First-principles data

When orthorhombic Nb3VS8 in Pmm2 is calculated with PBE+D3(BJ), the net moment is 0.15 μB per atom.
When Zn4VN4 in P-43m (at 5 GPa) is calculated with GGA-PBEsol, the net moment is 0.11 μB per atom.
When monoclinic WTi3O8 in C2/m (+2% equibiaxial strain in (001), other strain components zero) is calculated with r²SCAN, the net moment is 0.17 μB per atom.
We ran GGA-PBE on BaSrRu2O6 in Amm2 (+3% uniaxial strain along [100], other dimensions held) and found that its net moment is 0.00 μB per atom.
We ran GGA-PBE on orthorhombic FeCoB2 in Amm2 and found that its net moment is 0.21 μB per atom.
In the lab, unstrained CoPd (alloy, Fm-3m) shows a saturation moment per atom of 1.165 μB (magnetic induction). We ran GGA-PBEsol on rhombohedral CoPd in R-3m (uniaxial strain ∥ [0001]: +1.5%) and found that its net moment is 1.09 μB per atom.
We ran GGA-PBE on tetragonal Fe2Co3Ni3 in P-4m2 and found that its net moment is 1.48 μB per atom.
We ran r²SCAN on hexagonal MgMn6Sn6 in P6/mmm (FM ordering) and found that its net moment is 1.56 μB per atom.
When hexagonal SmNi2Si3 in P6/mmm is calculated with GGA-PBE, the net moment is 0.95 μB per atom.
We ran GGA-PBEsol on Fe2OTe in R-3m (remark: not the ground state) and found that its net moment is 1.53 μB per atom.
We ran GGA-PBEsol on BaRu2Sb2S in P4/mmm and found that its net moment is 0.22 μB per atom.
When Fe2OSe in Cmmm (+1% biaxial strain in the (001) plane) is calculated with optB86b-vdW+U, the net moment is 0.00 μB per atom.
We ran PBE+U on trigonal Sr5FeCr4O14 in P-3m1 and found that its net moment is 0.08 μB per atom.
When a sheet of CrPCl (+3% uniaxial strain in its plane, at right angles to a shortest lattice vector, other dimensions held) is calculated with WC, the net moment is 0.67 μB per atom.
We ran PBE+U on trigonal Na11Ag3Mn2O9 in P3 and found that its net moment is 0.40 μB per atom.
When monoclinic MnBi2Se4 in C2/m (biaxially strained by -0.5% in the (001) plane) is calculated with GGA-PBE, the net moment is 0.71 μB per atom.
When orthorhombic CrZrN2Cl in F222 is calculated with GGA-PBEsol, the net moment is 0.00 μB per atom.
We ran GGA-PBE on rhombohedral Co2AgCu2 in R-3m and found that its net moment is 0.67 μB per atom.
As measured, Fe3Pt (Cu3Au (L1_2) type, ordered, Pm-3m) at ambient pressure has a saturation moment per atom of 2.2 μB (extrapolated to 0 K, magnetization). We ran AM05 on L12-ordered Fe3Pt (under 3 GPa) and found that its net moment is 2.03 μB per atom.
We ran r²SCAN on rhombohedral Cd4MnS5 in R3m (biaxially strained by -3% in the (0001) plane) and found that its net moment is 0.50 μB per atom.
When trigonal TaNbMo2Co8 in P3m1 (under uniaxial strain of +2% in the [1-100] direction, other dimensions fixed) is calculated with r²SCAN (remark: doubtful), the net moment is 1.24 μB per atom.
When monoclinic Li4V3SbO8 in C2/m is calculated with r²SCAN, the net moment is 0.12 μB per atom.
We ran optB86b-vdW on tetragonal TiBrCl in P4/nmm and found that its net moment is 0.67 μB per atom.
We ran GGA-PBE on SbFeO3 in R3c and found that its net moment is 0.00 μB per atom.
When orthorhombic MnSiN2 in Pna21 is calculated with PBE0, the net moment is 0.00 μB per atom.
We ran WC on tetragonal V2Ir3Cu3 in P-4m2 (under 5 GPa) and found that its net moment is 0.16 μB per atom.
We ran WC on an atomically thin sheet of TiF3 (biaxially strained in plane by +2%) and found that its net moment is 0.25 μB per atom.
When tetragonal Pb2RuZrO6 in I4/m is calculated with PW91, the net moment is 0.20 μB per atom.
When trigonal CoAg2Al in P3m1 (FM ordering) is calculated with LDA, the net moment is 0.25 μB per atom.
When cubic ErZnPb in F-43m (+3% equibiaxial strain in (001), other strain components zero) is calculated with LDA (remark: not the ground state), the net moment is 0.74 μB per atom.
When cubic MnRhCd2 in Fm-3m is calculated with LDA, the net moment is 0.89 μB per atom.
We ran LDA on hexagonal MoReTe4 in P-6m2 (under 3 GPa) and found that its net moment is 0.06 μB per atom.